First-principles data

According to PBEsol+DMFT, Hg_Ga in Ta2Fe3Ga (P63/mmc, No. 194) (1 in 6) has a long-time d-shell moment in the paramagnet (maximum over sites) of 1.102 μB and a highest instantaneous on-site magnetic moment of the d electrons of 2.046 μB.
According to hybrid DFT (HSE06), TiGe2O6 (C222, No. 21) (remark: doubtful: it includes the strain energy of another functional's geometry) has an E_mix (ref. TiO2 and GeO2, both P6222) of -18.67 meV/atom.
At the PET-OMat-S (machine-learned potential) level, NaLa2TlS4 (P2/m, No. 10) shows a formation enthalpy of -1.69 eV atom⁻¹.
According to DFT-PBEsol, V_Si[0] (site 4 of 7) in Ge9Si7 (Pmm2, No. 25) (32-atom cell) has a computed highest occupied to lowest unoccupied eigenvalue gap of 0.000 eV.
At the DFT-PBEsol level, the (100) surface of In3Al2Sb5 (Imm2) (6.8 Å film) shows a surface energy σ of 0.53 J/m².
At the DFT-PBEsol level, the PdNiCu2 (10-10) surface (R-3m, No. 166) (6.7 Å film) shows a mean nearest-neighbor separation of 2.443 Å, a film thickness measured between the outermost atomic centers of 5.806 Å and a shortest interatomic distance of 2.351 Å.
At the hybrid DFT (HSE06) level, the YRhPdZn (1 1 0) surface (F-43m, No. 216) (4.5 Å film) (remark: doubtful) shows a WF of 3.30 eV.
At the DFT-PBEsol level, Ti_Zn[0] in Ti4Zn (I4/mmm, No. 139) (25-atom cell, Ti-rich) shows a ΔEf of 0.63 eV.
According to rev-vdW-DF2, Zr2Pt2S6TeSe (Cm, No. 8) (remark: doubtful: it relaxed to a cell whose proportions differ from the given one's by over 8%) has a formation enthalpy of -1.04 eV atom⁻¹.
According to DSH, Ga_Cu in hexagonal β-CuCNS (1 in 8) has a computed max. energy gap near EF of 4.179 eV and a computed highest occupied to lowest unoccupied eigenvalue gap of 4.179 eV. In the lab, undoped CuCNS (P63mc) shows a band gap of 3.6 eV.
At the BEEF-vdW level, YVO3 (Pnma) shows a near-Fermi-level density of states (DOS, window half-width ≈ 0.4 eV) of 0.481 states/eV per atom, a spin polarization near EF of 99.71 % and a maximum site-projected spin moment of 1.797 μB. Measurements on it find an ordered moment of 1.72 μB (low-temperature perovskite phase (below 75 K), single crystal, for V, neutron diffraction magnetic refinement).
According to PET-OMAD-S (machine-learned potential), In_Sn[0] in Rh6In3B2Sn2 (P-62m, No. 189) (26-atom cell, from the pure elements) has a ΔEf of 0.41 eV.